güggenite (MgCu$_{2}$O$_{3}$), Mg-site Bi (Bi$_{Mg}$), substituted fraction x = 1/8 | DFT-PBEsol | density of states within about 0.4 eV of the Fermi level: 0.373 states/eV per atom
Hf2TiSe2Te4 (space group C2/m) | rVV10 | volume: 28.8 Å³/atom
ThCr2Si2-type SrCo2Si2 (space group I4/mmm), (100) surface, 5.8 Å film | BLYP | work function: 3.32 eV
HfZrSbAs (space group #187) | hybrid DFT (HSE06) | density of states within about 0.2 eV of the Fermi level: 0.214 states/eV per atom
IrPdZnSn (space group #119) | DFT-PBEsol | volume: 15.3 Å³/atom
CuCrO$_{4}$ (space group #63) | optB88-vdW | calculated band gap: 0.00 eV
TaWMo$_{2}$C$_{4}$ (space group #156) | PET-OMat-S (machine-learned potential) | volume: 10.7 Å³/atom
ZrIrP (space group Pnma), (100) surface, 6.5 Å film | PET-OMat-S (machine-learned potential) | surface energy: 2.22 J/m2
Rb2MgCdF6 (space group P4/mmm), neutral Rb vacancy, 40-atom cell, from the pure elements | r2SCAN+D3(BJ)-ATM | formation energy: 6.98 eV
spinel MgV2O4 (space group Fd-3m) | vdW-DF (remark: not the ground state) | density of states within about 0.4 eV of the Fermi level: 0.587 states/eV per atom | spin polarisation near the Fermi level: 89.81 % | largest spin moment on one atom: 1.830 μB; vs experimental value: ordered moment 0.47 μB (for V, the component along c, at a low temperature, by neutron diffraction, on a single crystal)
Ti2NbTaCo4Si4 (space group Pmm2) | hybrid DFT (HSE06) | formation energy: -0.22 eV/atom
Ti$_{2}$PdSi$_{2}$ (space group #127), (100) facet, 9.3 Å thick | optB88-vdW (remark: doubtful: it includes the strain energy of another functional's geometry) | surface energy: 2.14 J/m2
TlPbBr$_{3}$ (space group #63), (110) facet, 12.4 Å thick | hybrid DFT (HSE06) | calculated band gap: 3.61 eV
Ba2SrZn2Ga2 (space group R-3m) | HISS | density of states within about 0.2 eV of the Fermi level: 0.603 states/eV per atom
rock-salt SrO, Sr-site Rh (Rh$_{Sr}$), substituted fraction x = 1/27 | DFT-PBEsol (remark: doubtful: a missing or small moment may come from starting with too little spin, or none) | net spin moment of the cell: 1 μB | largest spin moment on one atom: 0.774 μB
AgCdGaTe$_{3}$ (space group #8), (010) facet, 6.7 Å thick | WC | calculated band gap: 1.30 eV
TaNb$_{2}$W$_{2}$Mo (space group #38) | DFT (r2SCAN) | volume: 16.7 Å³/atom
Y$_{2}$Au$_{2}$Pb, (100) slab, ≈8 Å thick, Au → Cd substitution at the outermost Au sites | hybrid DFT (HSE06) (remark: doubtful: this k-mesh is coarse for a metal) | work function: 3.63 eV
Fe$_{3}$PdNi$_{4}$ (space group #51), Fe-site Co (Co$_{Fe}$) (site 3 of 3), substituted fraction x = 1/12 | DFT-PBEsol | substitution energy: 0.20 eV
BaAuGe (space group #187) | PET-OMat-S (machine-learned potential) | volume: 28.8 Å³/atom
Y$_{2}$SnC (space group #194), (10$\bar{1}$0) facet, 15.5 Å thick | DFT-PBEsol | calculated band gap: 0.00 eV
Sr$_{2}$MgCu$_{3}$As$_{4}$ (space group #115), As-site Al (Al$_{As}$) (site 2 of 3), substituted fraction x = 1/16 | DFT (r2SCAN) | density of states within about 0.4 eV of the Fermi level: 0.178 states/eV per atom
V$_{4}$C$_{2}$PS (space group #187) | DFT (LDA) | density of states within about 0.4 eV of the Fermi level: 0.613 states/eV per atom
ZrSe$_{2}$ (space group #194), Se-site P (P$_{Se}$) (site 2 of 2), substituted fraction x = 1/24 | MACE-MPA-0+D3(BJ) (machine-learned potential) | substitution energy: 1.66 eV
Lu$_{4}$Te$_{3}$S$_{4}$ (space group #12) | hybrid DFT (HSE06) | calculated band gap: 2.03 eV
MgYPd4SnPb (space group C2/m) | DFT-PBEsol | formation energy: -0.68 eV/atom
Cs$_{2}$K$_{3}$NaI$_{6}$ (space group #8) | DFT-PBEsol | mean electron effective mass: 0.32 m_e
InGaSSe (space group #31), (100) facet, 9.7 Å thick | DFT (r2SCAN) | surface energy: 0.57 J/m2
ScIn2CrO6 (space group R3) | hybrid DFT (HSE06) | shear modulus (Hill average): 87.62 GPa | Young's modulus (Hill average): 228.2 GPa | elastic constant C11: 333.9 GPa | elastic constant C12: 160.9 GPa | elastic constant C13: 126.1 GPa | elastic constant C33: 258.5 GPa
KGaPo2 (space group I4/mcm), (101) surface, 8.2 Å film | hybrid DFT (HSE06) | calculated band gap: 1.70 eV
Ba3LaSn2O9 (space group P-3m1), neutral La-on-Ba antisite (site 2 of 2), 30-atom cell | DFT-PBEsol | density of states within about 0.4 eV of the Fermi level: 0.582 states/eV per atom
YScGa (space group #129), (100) facet, 10.6 Å thick | r2SCAN+D3(BJ)+SOC | density of states within about 0.2 eV of the Fermi level: 1.437 states/eV per atom